We ran PBEsol on double perovskite strontium gallium tantalate (space group Fm-3m, No. 225) and found that its effective mass of electrons is 1.05 m0.

We ran r2SCAN on trigonal MnVAsSb (space group P3m1, No. 156) (at 4 GPa) and found that its DOS near E_F (about ±0.2 eV) is 0.529 states/eV per atom, its average Fermi velocity is 2.879 10⁵ m/s, its spin polarization near the Fermi level is 20.72 % and its largest on-site spin moment is 3.145 Bohr magnetons.

We ran LAK on rhombohedral KYS2 (space group R-3m, No. 166) (+1% uniaxial strain along [11-20]) (remark: doubtful) and found that its effective mass of electrons is 0.59 m0.

We ran PBEsol on cubic lanthanum aluminate (+3.38% shear strain between [001] and [110]) and found that its elastic strain energy is 6.107 meV per atom and its shear component of the stress tensor is 5.415 GPa.

When cubic copper tantalum telluride (space group P-43m, No. 215) is calculated with LDA, the harmonic mean of the directional hole effective masses is 0.361 m0.

We ran PBE on trigonal Al3PAsSb (space group P3m1, No. 156) (at 8 GPa) (remark: without LO-TO splitting) and found that its highest phonon wavenumber at q = 0 (without LO–TO splitting) is 453 cm-1.

Measurements on SiO2 (Cc) find a volume of 14.65 Å³/atom (diffraction). We ran non-SCC DFTB (tight binding) on monoclinic silica (space group Cc, No. 9) and found that its V/N is 14.3 Å³ per atom.

Measurements on unstrained CsYHgSe3 (orthorhombic, Cmcm) find a band gap of 2.54 eV (single crystal, (001) face, measured on (001) crystal face). When CsYHgSe3 (space group Cmcm) (+2% biaxial strain in the (001) plane) is calculated with r2SCAN, the calculated band-gap energy is 1.83 eV.